Calculated properties

## MgZrSn [P4/nmm]
TM results
DOS within ~0.2 eV of E_F: 0.476 states/eV per atom

## rhombohedral Ni3AuBi8 intermetallic [R-3], (0001) face, 3.7 Å film
MACE-MPA-0 (machine-learned potential) results
E_surf: 0.4 J m⁻²

## Ti6CoNi2Pd3 [Cmmm]
EAM (force field) results
remark: doubtful: it relaxed to a cell whose proportions differ from the given one's by over 8%
volume: 15 Å^3/atom

## ZrMo4, (100) film, about 7 Å thick ({210} on the underlying cubic axes), with Nb for the outermost Mo
DFT-HSE06 results
computed bandgap energy: 0.0 eV

## huanzalaite (magnesium tungsten oxide), As substitutional on W, 1 in 8
DFT-HSE06 results
a: 4.665 Å
cell parameter along the b axis: 5.663 Å
length of lattice vector c: 4.917 Å
average nearest-neighbor distance at the 6-coordinate dopant site: 1.830 Å
volume change per atom: -0.954 %

## Sr3In7Ga4 [P-1], Hg substituting for In (5-fold site), 1 in 14
DFT-PBEsol results
substitution energy E_sub: -0.2 eV

## monoclinic LaCu2Bi2S2O4 [C2/m]
SG4 results
DOS within ~0.4 eV of E_F: 0.369 states/eV per atom

## tetragonal Ta8Ni intermetallic [I4/mmm]
DFT-PBEsol results
volume: 17 Å^3/atom

## tetragonal MoCr4 intermetallic [I4/m]
DFT-r2SCAN results
volume: 12 Å^3/atom

## tetragonal strontium titanium oxide, Ru substitutional on Sr, 1 in 8
DFT-HSE06 results
remark: doubtful
computed width of the largest electronic gap close to E_F: 2.219 eV
lab value: undoped SrTiO3 (perovskite, I4/mcm): band gap 3.26 eV (single crystal, 3 K, optical absorption)

## trigonal lanthanum iridium cobalt oxide LaIrCoO6 (11-20) [P312], 5.0 Å film
DFT-r2SCAN results
EA: 5.4 eV

## Ba3Sc2Bi4 [C2/m], (110) surface, 13.8 Å film
r2SCAN+SOC results
remark: doubtful: it includes the strain energy of another functional's geometry
E_surf: 0.5 J m⁻²

## tetragonal La4AgIn intermetallic [P4/mmm]
DFT-PBEsol results
remark: without LO-TO splitting
highest optical phonon frequency at Γ: 115 cm-1

## monoclinic Ba2In3Bi2 intermetallic [C2/m], (1 0 0) face, 17.3 Å film
optB88-vdW results
DOS within ~0.2 eV of E_F: 0.515 states/eV per atom

## monoclinic sodium metathioantimonite (0 0 1), 5.7 Å film
DFT-HSE06 results
EA: 3.7 eV

## Ga3Al3N5P [Cm], neutral N vacancy (site 4 of 5), 36-atom cell
DFT-r2SCAN results
mean outward relaxation of the nearest neighbours around the defect: -0.003 Å
largest atomic shift in the host crystal: 0.198 Å

## Ba2LaTaO6 [C2/m]
DFT-HSE06 results
a: 10.51 Å
cell parameter along the b axis: 6.083 Å
length of lattice vector c: 6.147 Å
theoretical density: 7.136 g/cc
average nearest-neighbour interatomic distance: 2.175 Å
angle between the a and c axes of the conventional cell: 125.1 deg

## hexagonal TiCo6Sn6 intermetallic [P6/mmm], (10-11) face, 8.0 Å film
DFT-PBEsol results
remark: doubtful
net magnetic moment μ: 0.1 μ_B/atom

## Ti2Pt2S6TeSe [P1]
r2SCAN+D3(BJ) results
remark: doubtful: the gap is so narrow that the bands may be inverted
direction-averaged hole mass m_h (harmonic mean): 0.642 m0

## rhombohedral NbSeTe [R3m]
MS-B86bl results
computed bandgap energy: 0.0 eV

## TaRuCoAl [F-43m], Ir substituting for Co, 1 in 8
DFT (LDA) results
remark: doubtful: it includes the strain energy of another functional's geometry
substitution energy E_sub: -0.6 eV

## tetragonal titanium arsenide Ti2As (0 0 1) [I4/mmm], 21.1 Å film
r2SCAN+rVV10 results
work function φ: 3.2 eV

## Po [Pm-3m], (311) surface, 6.0 Å film
DFT (LDA) results
DOS within ~0.2 eV of E_F: 0.309 states/eV per atom

## Sc5Al3N8 [P-4], neutral O interstitial, 32-atom cell
DFT-r2SCAN results
largest atomic shift in the host crystal: 0.778 Å